First-principles data

crystal & symmetry & system & method & result & observed \\
\hline
A15 Nb$_{3}$Ir & - & - & r2SCAN & unit cell dimension a 5.148 Å & a = 5.135 Å (A15) \\
1T-platinum(IV) selenide & No. 164 & - & PBE+D3(BJ) & unit cell dimension a 3.773 Å; unit cell dimension c 4.813 Å; ρ$_{calc}$ 9.883 g/cm3; nearest-neighbor distance averaged over all atoms 2.526 Å; mean layer spacing 4.813 Å & a = 3.728, c = 5.081 Å (1T), density 9.53 g/cm³ \\
W$_{3}$MoSe$_{6}$Te$_{2}$ & No. 156 & As substituting for Te (site 2 of 2), substituted fraction x = 1/8 & PBE+D3(BJ) & unit cell dimension a 3.328 Å; unit cell dimension c 25.89 Å; average distance from the dopant site to its 3 nearest neighbors 2.565 Å; lattice volume change on a per-atom basis -0.936 % & - \\
Al$_{2}$TaNbN$_{4}$O$_{2}$ & No. 1 & Si substituting for N (site 3 of 4), substituted fraction x = 1/12 & PBEsol & unit cell dimension a 5.502 Å; b lattice parameter 5.930 Å; unit cell dimension c 5.808 Å; average distance from the dopant site to its 3 nearest neighbors 2.477 Å; lattice volume change on a per-atom basis 3.626 % & - \\
ordered W$_{0.125}$Mo$_{0.875}$N & No. 25 & Sn substituting for Mo (site 3 of 5), substituted fraction x = 1/14 & r2SCAN & unit cell dimension a 2.851 Å; b lattice parameter 11.64 Å; unit cell dimension c 4.939 Å; average distance from the dopant site to its 6 nearest neighbors 2.390 Å; lattice volume change on a per-atom basis 2.382 % & - \\
SrGa$_{2}$Al$_{2}$ & No. 44 & - & PBEsol & unit cell dimension a 4.368 Å; b lattice parameter 4.457 Å; unit cell dimension c 10.93 Å; ρ$_{calc}$ 4.386 g/cm3; nearest-neighbor distance averaged over all atoms 2.740 Å; shortest interatomic contact 2.542 Å & - \\
tetragonal barium metatitanate & - & - & PBEsol & unit cell dimension a 3.959 Å; unit cell dimension c 4.037 Å & a = 3.996, c = 4.032 Å (tetragonal perovskite, 300 K, powder XRD) \\
Pb$_{3}$ZrTi$_{2}$O$_{9}$ & No. 6 & - & PBEsol & unit cell dimension a 5.785 Å; b lattice parameter 3.967 Å; unit cell dimension c 8.937 Å & - \\
In4Al4P4Sb3As & R3m & Mg substituting for In (next to 3 P and 1 Sb), 1 in 8 & PBE & unit cell dimension a 8.499 Å; unit cell dimension c 20.91 Å; average distance from the dopant site to its 4 nearest neighbors 2.605 Å; lattice volume change on a per-atom basis -0.417 % & - \\
ordered Ta$_{0.5}$Nb$_{0.5}$C & No. 123 & Hf substituting for Nb, substituted fraction x = 1/8 & PBEsol & unit cell dimension a 3.149 Å; unit cell dimension c 4.455 Å; average distance from the dopant site to its 6 nearest neighbors 2.240 Å; lattice volume change on a per-atom basis 0.580 % & - \\
Bi$_{2}$TeI & No. 166 & Cl substituting for Te, 25% Cl-doped & r2SCAN+D3(BJ) & unit cell dimension a 4.441 Å; unit cell dimension c 53.17 Å; average distance from the dopant site to its 3 nearest neighbors 2.829 Å; lattice volume change on a per-atom basis -1.228 % & - \\
Fe$_{2}$CoNi & No. 44 & - & PBE & unit cell dimension a 2.470 Å; b lattice parameter 8.288 Å; unit cell dimension c 4.423 Å; ρ$_{calc}$ 8.413 g/cm3; nearest-neighbor distance averaged over all atoms 2.470 Å; shortest interatomic contact 2.470 Å & - \\
Si$_{4}$Ge$_{3}$C & No. 215 & In substituting for Si, substituted fraction x = 1/16 & PBE & unit cell dimension a 5.318 Å; average distance from the dopant site to its nearest neighbor 2.300 Å; lattice volume change on a per-atom basis 1.975 % & - \\
ScInAl2N4 & I-4 & Pb substituting for In, 1 in 4 & r2SCAN & unit cell dimension a 4.728 Å; unit cell dimension c 9.096 Å; average distance from the dopant site to its 4 nearest neighbors 2.307 Å; lattice volume change on a per-atom basis 1.568 % & - \\
rutile-type nickelous fluoride & - & - & PBEsol & unit cell dimension a 4.629 Å; unit cell dimension c 3.039 Å & a = 4.651, c = 3.084 Å (tetragonal) \\
NiSnSb$_{2}$ & No. 160 & - & LDA & unit cell dimension a 4.175 Å; unit cell dimension c 21.42 Å; ρ$_{calc}$ 6.484 g/cm3; nearest-neighbor distance averaged over all atoms 2.520 Å; shortest interatomic contact 2.409 Å & - \\